Computed values

Crystal	Symmetry	Case	Theory	Theoretical energy band gap [eV]	measured
Pb2CdSTe2	P-3m1	(10-10) slab, 11.3 Å thick film	PBEsol	0.16	-
K2PbSn2Se4 (potassium lead tin selenide)	C2/m	-	LDA	0.57	-
Fe4Co8Si3Ge	Pm-3m	-	MS2	0.00	-
SrLa7	Immm	-	HSE06	0.00	-
YRhPdIn intermetallic	F-43m	(110) slab, 7.0 Å thick film	HSE06	0.00	-
Ru2Rh2NiAl5 intermetallic	P4mm	-	PBEsol	0.00	-
Ta5WPt2 intermetallic	P-4m2	-	r2SCAN	0.00	-
ScGaAl intermetallic	-	(001)-oriented slab, ≈8-Å-thick layer, indices in the ordered crystal's lattice basis	HSE06	0.00	-
Ca4AgCuN2 (calcium silver copper nitride)	Amm2	(110) slab, 5.7 Å thick film	HISS	0.00	-
Heusler HfNi2Al	Fm-3m	-	HSE12s+SOC	0.00	band gap 0 eV (Heusler, a metal, no gap)
Co2NiAl5	I4mm	-	r²SCAN+rVV10	0.00	-
V4WRu intermetallic	Cmmm	(100) slab, 4.2 Å thick film	optB88-vdW	0.00	-
InAl2Se3 (indium aluminum selenide)	C2/m	-	HSE06+D3	2.24	-
Ta3WMo2 intermetallic	P4/mmm	(101) slab, 12.1 Å thick film	HSE06	0.00	-
ZrS (zirconium sulfide)	P4/nmm	(100) slab, 12.5 Å thick film	HSE06	0.00	bulk ZrS (NaCl type, Fm-3m): band gap 0 eV (a metal, no gap)
CuAg2InP2O8	C2/m	-	r2SCAN	1.25	-
Sr4Sb2N	-	(100) film, about 10 Å thick (on the ordered crystal's own axes), with P for the outermost Sb	HSE06	0.00	-
MgZn4O5	Immm	(010) surface, 4.3 Å film	HISS	3.57	Mg0.2Zn0.8O (wurtzite, P63mc): band gap 3.58 eV (film, 300 K, UV-Vis transmittance and reflectance)
MgCdS2 (magnesium cadmium sulfide)	R3m	(11-20) slab, 10.2 Å thick film	HSE06	3.18	-
GaAlN2 (gallium aluminum nitride)	-	(010)-oriented slab, thickness ≈ 8 Å, B substituted for the outermost Ga	HSEsol	2.39	-
TaNbW4	P-3m1	(10-10) surface, 11.7 Å film	SOGGA	0.00	-
La8Te3S9	C2	-	HSE06	2.35	-
Sr6Sb3O2	I4/mmm	(101) slab, 9.7 Å thick film	HSE06	0.00	-
Mn3Co2IrSi6 (manganese cobalt iridium silicide)	C2/m	-	HSE06	0.00	-
Ag2TeO3	P21/c	(001) slab, 10.8 Å thick film	HSE12s	3.13	-
NaMgSb	P4/nmm	(100) surface, 11.5 Å film	r²SCAN+D4	1.33	-
NaCdPS4	I-4	-	LDA	2.81	-
ZrPdCuIn intermetallic	F-43m	-	r2SCAN	0.00	-
Co3Si (cobalt silicide)	Cmcm	-	HISS	0.00	Co3Si (phase not stated): band gap 0 eV (metallic, no gap)
Mn5Ga6 intermetallic	Immm	(001) slab, 5.9 Å thick film	HSE06	0.00	-
Ti4TaAl5 intermetallic	P4/mmm	(110) slab, 4.0 Å thick film	HSE06	0.00	-
YIrGe	Pnma	(110) surface, 3.6 Å film	HSE06	0.00	-